DFT results

Task: estimate the HSE06+D3(BJ) result for ZrTiSe₄ [P2/m] (remark: doubtful: the gap is so narrow that the bands may be crossed or inverted).
Answer: calculated direct gap Eg,dir 0.371 eV

Q: What does PET-OMat-S (machine-learned potential) give for Mn2Ga2Si [P-3m1]?
A: The lowest zone-center optical phonon frequency (negative if imaginary) is 25.33 cm⁻¹.

Task: estimate the DFT-PBEsol result for CsHBr2 [I4/mcm].
Answer: mean atomic volume 33.5 A^3/atom

Task: estimate the DFT-HSE06 result for BaMgBiTaO₆ [F-43m].
Answer: mean atomic volume 12.9 A^3/atom

Task: estimate the DFT-HSE06 result for LiAgC₂ [P-6m2] (+3% isotropic strain within the (0001) plane).
Answer: a 3.944 Å, c 5.329 Å, density 3.211 g/cm³, mean nearest-neighbour (NN) spacing 1.720 Å, minimum first-shell distance around Ag 2.046 Å and longest Ag bond length in the first coordination shell 2.046 Å

Q: What does DFT-r2SCAN give for CuZnHgBSe₄ [I-4] (uniaxial strain ε = +0.5% along [100])?
A: The mean atomic volume is 21.0 A^3/atom.

Task: estimate the DFT-PBEsol result for AuCu3-type UIn₃ (remark: not the ground state).
Answer: mean atomic volume 23.6 A^3/atom
In experiments on it, the volume is 24.35 Å³/atom (diffraction).

Task: estimate the SevenNet-l3i5 (machine-learned potential) result for CuZnS2 [P3m1].
Answer: Voigt–Reuss–Hill shear modulus 19.07 GPa, polycrystalline Young's modulus (Hill) 52.80 GPa, c11 101.7 GPa, c12 65.31 GPa, c13 58.85 GPa and c33 117.3 GPa

Q: What does DFT (LDA) give for Cd₂SeTe [P-4m2] (uniaxial strain ε = +2% along [100])?
A: The effective mass of electrons is 0.04 m_e.

Task: estimate the PET-OMAD-S (machine-learned potential) result for SrCuGe₃ [I4mm].
Answer: Voigt–Reuss–Hill shear modulus 26.44 GPa, polycrystalline Young's modulus (Hill) 70.07 GPa, c11 88.95 GPa, c12 61.97 GPa, c13 47.51 GPa and c33 109.6 GPa

Q: What does MACE-MPA-0 (machine-learned potential) give for Mn₂CoGe [P4/mmm]?
A: The Voigt–Reuss–Hill shear modulus is 73.54 GPa, the polycrystalline Young's modulus (Hill) is 185.3 GPa, the c11 is 165.9 GPa, the c12 is 88.26 GPa, the c13 is 115.6 GPa and the c33 is 212.5 GPa.

Task: estimate the r2SCAN+D3(BJ) result for HfTiSe₄ [Cm].
Answer: mean atomic volume 23.6 A^3/atom